Task: estimate the GGA-PBEsol result for tetragonal Ti2In3 (P4/m, no. 83).
Answer: volume 19.2 Å3/atom

Q: What does r2SCAN meta-GGA give for Th3Si2 (P4/mbm)?
A: The volume is 25.7 Å3/atom.
In the lab, it shows a volume of 25.50 Å³/atom (diffraction).

Q: What does r²SCAN+U give for Sr7Cu8FeO16 (Fmm2)?
A: The volume is 13.0 Å3/atom.

Task: estimate the r2SCAN meta-GGA result for monoclinic FeAsTe (P2_1/c, no. 14).
Answer: volume 17.9 Å3/atom

Task: estimate the r2SCAN meta-GGA result for rock-salt magnesium selenide (Fm-3m, no. 225).
Answer: volume 20.5 Å3/atom

Q: What does r2SCAN meta-GGA give for tetragonal Zr2CdIn (P4/mmm, no. 123)?
A: The volume is 21.7 Å3/atom.

Q: What does r2SCAN meta-GGA give for ScHf3N (Pm-3m)?
A: The volume is 18.4 Å3/atom.

Q: What does r2SCAN meta-GGA give for orthorhombic SrIn (Cmcm, no. 63)?
A: The volume is 35.4 Å3/atom.

Q: What does r2SCAN meta-GGA give for LaNiAsO (P4/nmm)?
A: The volume is 17.4 Å3/atom.

Q: What does r²SCAN+rVV10 give for orthorhombic Tl2Cu2SnTe4 (Fmm2, no. 42)?
A: The volume is 28.2 Å3/atom.

Q: What does r²SCAN+rVV10 give for orthorhombic ErCoGa (Pnma, no. 62)?
A: The volume is 17.2 Å3/atom.
In experiments on ErCoGa (Pnma), the volume is 17.64 Å³/atom (diffraction).

Q: What does r2SCAN meta-GGA give for hexagonal CuHf3N2 (P6_3/mmc, no. 194)?
A: The volume is 13.8 Å3/atom.

Task: estimate the HSEsol result for cubic terbium titanate (Fd-3m, no. 227).
Answer: volume 11.4 Å3/atom

Q: What does r2SCAN meta-GGA give for tetragonal CaAg2Bi2 (P4/nmm, no. 129)?
A: The volume is 27.6 Å3/atom.

Q: What does r²SCAN+rVV10 give for orthorhombic ordered Rb0.6Na0.4 (Fdd2, no. 43)?
A: The volume is 66.8 Å3/atom.

Q: What does GGA-PBEsol give for orthorhombic MgZr8 (Cmcm, no. 63)?
A: The volume is 22.3 Å3/atom.

Q: What does r2SCAN meta-GGA give for orthorhombic TiV3 (Cmmm, no. 65)?
A: The volume is 14.5 Å3/atom.

Task: estimate the r2SCAN meta-GGA result for Ca2Pd3Sb4 (I4/mmm).
Answer: volume 23.5 Å3/atom

Task: estimate the HSE06+D3 result for tetragonal ScInS3 (I4_1/amd, no. 141).
Answer: volume 22.3 Å3/atom

Q: What does r2SCAN meta-GGA give for monoclinic calcium pyrotantalate (P2_1, no. 4)?
A: The volume is 12.8 Å3/atom.
Measurements on Ca2Ta2O7 (Fd-3m) find a volume of 12.67 Å³/atom (diffraction).

Task: estimate the r2SCAN meta-GGA result for YFe6Al6 (Immm).
Answer: volume 14.2 Å3/atom

Task: estimate the r2SCAN meta-GGA result for Y2MgIr2 (Immm).
Answer: volume 20.9 Å3/atom

Task: estimate the r2SCAN meta-GGA result for tetragonal SrAu2Sn2 (P4/nmm, no. 129).
Answer: volume 25.2 Å3/atom

Task: estimate the r2SCAN meta-GGA result for hexagonal V4GaGeC2 (P-6m2, no. 187).
Answer: volume 11.8 Å3/atom

Task: estimate the HSE06 hybrid DFT result for orthorhombic LaScSe3 (Pnma, no. 62).
Answer: volume 24.9 Å3/atom

Q: What does HSEsol give for triclinic Bi7V8ReO32 (P1, no. 1)?
A: The volume is 13.0 Å3/atom.

Task: estimate the r2SCAN meta-GGA result for rhombohedral Ta7V6 (R-3m, no. 166).
Answer: volume 16.0 Å3/atom

Q: What does r2SCAN meta-GGA give for orthorhombic TaNiB2 (Pnma, no. 62)?
A: The volume is 9.5 Å3/atom.
Measurements on it find a volume of 9.58 Å³/atom (diffraction).

Task: estimate the r²SCAN+rVV10 result for triclinic Ag8Hg3Sn4NbSe16 (P1, no. 1).
Answer: volume 27.1 Å3/atom

Q: What does r2SCAN meta-GGA give for TaMoB (Cmcm)?
A: The volume is 12.8 Å3/atom.

Q: What does r²SCAN+rVV10 give for BaB2Se6 (Cmce)?
A: The volume is 24.8 Å3/atom.
Measurements on it find a volume of 24.85 Å³/atom (diffraction).

Q: What does r²SCANh give for triclinic PbZn15Ta8N24 (P1, no. 1)?
A: The volume is 12.9 Å3/atom.